First-principles data

Ni4TaNb3Sb4O24 (space group P2) was studied in r2SCAN+U, where its volume equals 11 Å³/atom.
Within the bands' velocities (r2SCAN, with PBEsol's spin-orbit correction), Mg2HfN2 (space group R-3m) (spin-orbit: if heavy) is found to have a plasma energy in r2SCAN, with any correction for spin-orbit coupling of 3.36 eV.
Pd2AuZn (space group P4/mmm) was studied in DFT-r2SCAN, where its formation energy equals -0.4 eV/atom.
PtSi2 (space group P4/mmm) was studied in DFT-r2SCAN, where its density equals 8.61 g/cm³, its energy above competing phases equals 437 meV/atom, its cohesive energy equals 5.02 eV/atom and its states at Fermi level equals 0.31 per eV per atom.
Within r2SCAN+rVV10, Sr7LaSi16 (space group Cmmm) is found to have a volume of 23 Å³/atom.
TaNiRuB2 (space group Imm2) was studied in DFT-r2SCAN, where its density equals 11.73 g/cm³, its energy above competing phases equals 2 meV/atom, its cohesive energy equals 6.82 eV/atom and its states at Fermi level equals 0.33 per eV per atom.
zincblende zinc sulphide was studied in DFT-HSE06, where its volume equals 20 Å³/atom. In experiments on it, the volume is 19.09 Å³/atom (diffraction).
HfOS (space group P213) (temperature: 300, carriers: holes, doping: 19) was studied in r2SCAN's bands with HSE06's correction to the gap (with spin-orbit coupling), where its theoretical band gap with spin-orbit coupling equals 3.89 eV.